First-principles data

Formula	Symmetry	Case	Method	Result	expt.
Li3 Mg1	No. 225	-	DFT (PBE)	density 0.93 g/cm³; energy above competing phases 5 meV/atom; cohesive energy 1.61 eV/atom; states at Fermi level 0.54 per eV per atom	-
Ag1 Ba2 Sb1	No. 225	-	hybrid DFT (HSE06)	computed least direct gap 0.90 eV	-
inverse perovskite Ti3InN	-	-	DFT (r2SCAN)	volume 14.8 Å³ per atom	-
Cr1 Se5 Sr4	No. 11	-	r2SCAN+rVV10	volume 28.9 Å³ per atom	-
ThPtGe	Amm2	-	DFT (r2SCAN)	volume 22.1 Å³ per atom	-
SmSI-type HfNCl	-	-	r2SCAN+D4	net magnetic moment 0.00 μB per atom	-
K1 P1 Zn1	No. 198	-	DFT (r2SCAN)	density 3.14 g/cm³; energy above competing phases 106 meV/atom; cohesive energy 2.39 eV/atom	-
Be1 Li2 N8 Si5	No. 1	-	DFT (r2SCAN)	computed band gap 4.86 eV	-
Al1 B1 O4 Sr1	No. 14	-	DFT (r2SCAN)	density 3.92 g/cm³; cohesive energy 6.36 eV/atom	-
Cr1 K1 Se2	No. 166	start: HSE06	spin-polarised G0W0@HSE06 (with PBE+U's spin-orbit coupling added)	band gap by G0W0 from HSE06 with spin-orbit coupling 2.19 eV; splitting of the conduction edge between the spins by G0W0 from HSE06 with spin-orbit coupling 0.77 eV; margin from the conduction edge up to the lowest empty d level by G0W0 from HSE06 with spin-orbit coupling 0.00 eV	-
Cu1 Hf2 Ir1	No. 225	-	DFT (r2SCAN)	volume 17.1 Å³ per atom	-
Li7 Sn1 Tl1	No. 74	-	DFT (r2SCAN)	density 3.72 g/cm³; energy above competing phases 32 meV/atom; cohesive energy 2.12 eV/atom; states at Fermi level 0.21 per eV per atom	-
CuCo2O4	P2/m	-	DFT (r2SCAN)	net magnetic moment 0.14 μB per atom	-
Bi1 Nb1 O4	No. 9	-	r2SCAN+U	computed band gap 3.44 eV	Bi1 Nb1 O4 (phase not stated): band gap = 3.5 eV
Mo1 O5 Tl4	No. 4	-	DFT (r2SCAN)	formation energy -1.32 eV per atom	-
Hg1 Se4 Sn1 Tl2	No. 121	-	an optimally tuned hybrid with spin-orbit coupling	computed band gap 1.03 eV	band gap = 1.26 eV